{"compound": "trirutile-type NiSb2O6", "lab value": "ordered moment 1.6 μB (for Ni, 1.5 K, neutron powder diffraction)", "method": "r2SCAN+U", "max. atomic-sphere spin moment ms [Bohr magnetons]": 1.71, "energy of the most stable non-altermagnetic spin configuration with respect to the most stable altermagnetic one [meV per magnetic atom]": -6.9}
{"compound": "PdCuTl2F6", "space_group": "I4/mmm", "method": "r2SCAN+U", "max. atomic-sphere spin moment ms [Bohr magnetons]": 1.34}
{"compound": "CuSrAs2O7", "space_group": "P2_1/c", "method": "r2SCAN+U", "max. atomic-sphere spin moment ms [Bohr magnetons]": 0.73, "energy of the most stable non-altermagnetic spin configuration with respect to the most stable altermagnetic one [meV per magnetic atom]": -0.2}
{"compound": "PtPdV6", "space_group": "Pm-3", "method": "r²SCAN", "max. atomic-sphere spin moment ms [Bohr magnetons]": 0.82}
{"compound": "AmTlS2", "space_group": "R-3m", "method": "r2SCAN+rVV10", "max. atomic-sphere spin moment ms [Bohr magnetons]": 5.89}
{"compound": "Co3YLa", "space_group": "Cmcm", "method": "r²SCAN", "max. atomic-sphere spin moment ms [Bohr magnetons]": 1.69}
{"compound": "CoY2Ca", "space_group": "C2/m", "method": "r²SCAN", "max. atomic-sphere spin moment ms [Bohr magnetons]": 1.29}
{"compound": "YCo6Si4", "space_group": "P-6m2", "method": "r²SCAN", "max. atomic-sphere spin moment ms [Bohr magnetons]": 0.66}
{"compound": "FeNiLa3S7", "space_group": "P6_3", "method": "r²SCAN", "max. atomic-sphere spin moment ms [Bohr magnetons]": 3.52, "mean spin splitting ⟨ΔEs⟩ of the filled bands (topmost 1 eV) [eV]": 0.023, "avg. spin splitting (CBM to CBM + 1 eV) [eV]": 0.008, "energy of the most stable non-altermagnetic spin configuration with respect to the most stable altermagnetic one [meV per magnetic atom]": 8.1}
{"compound": "InZn3Ti4", "space_group": "P4/mmm", "method": "r²SCAN", "max. atomic-sphere spin moment ms [Bohr magnetons]": 0.82, "energy of the most stable non-altermagnetic spin configuration with respect to the most stable altermagnetic one [meV per magnetic atom]": -113}
{"compound": "VCaSb2O8", "space_group": "Cmmm", "method": "r2SCAN+U", "max. atomic-sphere spin moment ms [Bohr magnetons]": 0.81}
{"compound": "UGeTe", "space_group": "I4/mmm", "lab value": "ordered moment 1.5 μB (UGeTe type, for U)", "method": "r²SCAN", "max. atomic-sphere spin moment ms [Bohr magnetons]": 2.21}
{"compound": "AmZnBa2O6", "space_group": "Fm-3m", "method": "r²SCAN", "max. atomic-sphere spin moment ms [Bohr magnetons]": 3.24}
{"compound": "Ru3Co", "space_group": "P6_3/mmc", "method": "r²SCAN", "max. atomic-sphere spin moment ms [Bohr magnetons]": 1.34}
{"compound": "VC10N2H8F3", "space_group": "I222", "method": "r2SCAN+rVV10", "max. atomic-sphere spin moment ms [Bohr magnetons]": 1.39}
{"compound": "Sn2CuCoSc2", "space_group": "P3m1", "method": "r²SCAN", "max. atomic-sphere spin moment ms [Bohr magnetons]": 1.53}
{"compound": "MnAg2RbCl6", "space_group": "P-1", "method": "r2SCAN+U+rVV10", "max. atomic-sphere spin moment ms [Bohr magnetons]": 4.46}
{"compound": "ReCdF6", "space_group": "R-3", "method": "r²SCAN", "max. atomic-sphere spin moment ms [Bohr magnetons]": 1.49}
{"compound": "TiAuGa", "space_group": "P63/mmc", "method": "r²SCAN", "max. atomic-sphere spin moment ms [Bohr magnetons]": 0.90, "energy of the most stable non-altermagnetic spin configuration with respect to the most stable altermagnetic one [meV per magnetic atom]": -30}
{"compound": "Cu2K3Cl6", "space_group": "Immm", "method": "r2SCAN+U+rVV10", "max. atomic-sphere spin moment ms [Bohr magnetons]": 0.24}
{"compound": "CaFe2(PO4)2(OH)", "space_group": "Pbam", "method": "r2SCAN+U", "max. atomic-sphere spin moment ms [Bohr magnetons]": 3.99, "energy of the most stable non-altermagnetic spin configuration with respect to the most stable altermagnetic one [meV per magnetic atom]": -4.0}
{"compound": "Ca2SrSbO6", "space_group": "P1", "method": "r²SCAN", "max. atomic-sphere spin moment ms [Bohr magnetons]": 0.46}
{"compound": "MgNiW2O8", "space_group": "P1", "method": "r2SCAN+U", "max. atomic-sphere spin moment ms [Bohr magnetons]": 1.71}
{"compound": "FeH2Cl2", "space_group": "Cccm", "method": "r2SCAN+U+rVV10", "max. atomic-sphere spin moment ms [Bohr magnetons]": 3.50}